Computed values

1. cubic K₄TiO₄ (space group P4̄3m, No. 215): HSE06 calculated least direct gap 5.20 eV, density 2.66 g/cm³, energy above competing phases 209 meV/atom
2. monoclinic InHfBr₃F₂ (space group Cm, No. 8): r²SCAN+rVV10 density 5.09 g/cm³, energy above competing phases 94 meV/atom, cohesive energy 4.40 eV/atom
3. tetragonal Ni₂Zn₃ (space group P4/m, No. 83): r2SCAN phonon-limited resistivity at 300 K 7.6 μΩ cm
4. rhombohedral NaYTe₂ (space group R3̄m, No. 166): r²SCAN+rVV10 energy of formation -1.58 eV/atom
5. TiRhGa (space group F-43m): r2SCAN mean absorption of a small sphere in water from 700 to 1350 nm 5.1 μm² per μm³, mean absorption of a small sphere in water from 400 to 700 nm 13.4 μm² per μm³
6. triclinic KNaSn₂O₃ (space group P1, No. 1): PBEsol density 4.14 g/cm³
7. tetragonal LiYO₂: PBE energy of formation -2.91 eV/atom
8. orthorhombic SrCaGe (space group Pnma, No. 62): HSE06 calculated least direct gap 0.87 eV, density 3.59 g/cm³, energy above competing phases -31 meV/atom
9. tetragonal MgHgSe₂ (space group P4̄m2, No. 115): r²SCAN+rVV10 energy of formation -0.83 eV/atom
10. monoclinic TmAg₂SbS₄ (space group C2, No. 5): r²SCAN+rVV10 density 6.07 g/cm³, energy above competing phases 37 meV/atom
11. tetragonal ScAgSb₂ (space group P4/nmm, No. 129): PBEsol net moment 0.00 μB/atom
12. orthorhombic Mg₂Pb (magnesium plumbide) (space group Pnma, No. 62): r²SCAN, for the best-conducting or the mean polarisation energy of the lowest plasmon for the best-conducting or the mean polarisation 12.20 eV
13. tetragonal Al₄SiS₄ (space group I4̄, No. 82): r²SCAN+rVV10 net moment 0.00 μB/atom
14. rhombohedral BiInSe₃ (space group R3m, No. 160): HSE06 with spin-orbit coupling band gap with spin-orbit coupling in HSE06 0.79 eV, spin splitting at the valence edge in HSE06 135 meV, spin splitting at the conduction edge in HSE06 98 meV, Rashba coefficient of the conduction edge in HSE06 1.46 eV Å, share of the conduction edge's spins on one axis in HSE06 50 %, overall share of the conduction edge's spins on one axis in HSE06 50 %; vs experiment: BiInSe3 (alloy, R-3m): band gap = 0.85 eV (film, optical)
15. Ag44O15 (space group P-42m), wavelength: 555, thickness: 200: r2SCAN yellowness b* -10, chroma C* 20, share of sunlight that a flat surface absorbs 59 %, transmittance of daylight through a film 200 nm thick 6 %, width of the hyperbolic range of photon energy 0.36 eV, contrast of the reflectance between polarisations at 555 nm 3 points
16. cubic Cs₂PbGeBr₆ (space group Fm3̄m, No. 225): r²SCAN+rVV10 volume 36.7 Å³/atom
17. trigonal CaAs₂O₆ (space group P3̄1m, No. 162): DD-r²SCANH with spin-orbit coupling calculated band gap 7.40 eV
18. CdI2-type GeI2 (space group P-3m1): r²SCAN+D4 volume 36.2 Å³/atom; vs experiment: GeI2 (P-6m2): volume = 32.94 Å³/atom (diffraction)
19. CdZrTeO6 (space group P312): r2SCAN net moment 0.00 μB/atom
20. orthorhombic CsCrSbO₆ (space group Pmma, No. 51): r2SCAN net moment 0.00 μB/atom
21. trigonal LaSbSiO₆ (space group P312, No. 149): r2SCAN density 5.61 g/cm³, energy above competing phases 35 meV/atom, cohesive energy 5.82 eV/atom
22. trigonal Rb₂CuRhCl₆ (space group P3̄m1, No. 164): HSE06 calculated band gap 1.81 eV
23. trigonal K₂Pb₂Ge₂O₇ (space group P3̄, No. 147): HSE06 net moment 0.00 μB/atom
24. orthorhombic TaWS₄ (space group Pmm2, No. 25): rev-vdW-DF2 net moment 0.00 μB/atom
25. tetragonal Mg₂Zn₃Se₅ (space group I4̄m2, No. 119): r2SCAN volume 24.1 Å³/atom
26. RhPS4 (space group C2/m): r²SCAN+D4 net moment 0.00 μB/atom
27. tetragonal Sr₅Tl₄I₂ (space group I4/mmm, No. 139): r²SCAN+rVV10 spin polarisation of the current, negative for the minority spin 0.0 %, root-mean-square Fermi velocity 8.59 10⁵ m/s, lowest plasma frequency of any direction 0.26 eV, resistivity times mean free path 27.2 10⁻¹⁶ Ω m², resistivity times mean free path, along the best axis 18.2 10⁻¹⁶ Ω m², highest plasma frequency of any direction 4.90 eV
28. cubic Sn₂Nb₂O₇ (space group Fd3̄m, No. 227): r2SCAN hole mass in the heaviest direction 4.59 mₑ, holes' distance to the next band at their edge 0.00 eV, electrons' least distance to the next band, among the states near their edge 0.00 eV, holes' least distance to the next band, among the states near their edge 0.00 eV, distance from the electrons' edge to the other spin's 0.00 eV, distance from the holes' edge to the other spin's 0.00 eV
29. tetragonal Na₂SnBi (space group P4/mmm, No. 123): r²SCAN+rVV10 width of the clear window above the lowest plasmon 0.00 eV, width of the hyperbolic range of photon energy 1.35 eV, chroma C* 3, lightness L* 85, redness a* 0.00, yellowness b* -3
30. orthorhombic La₂Pt (space group Pnma, No. 62): r2SCAN volume 28.9 Å³/atom
31. rhombohedral Bi₂GeTe₄ (space group R3̄m, No. 166): r²SCAN+rVV10 volume 32.8 Å³/atom; vs experiment: volume = 29.61 Å³/atom (diffraction)
32. ammonium fluoride-I: the Bethe-Salpeter equation for an X-ray absorption spectrum (on r²SCAN's bands) cross-section at the first peak of the N K edge by the Bethe-Salpeter equation 5.644 Mb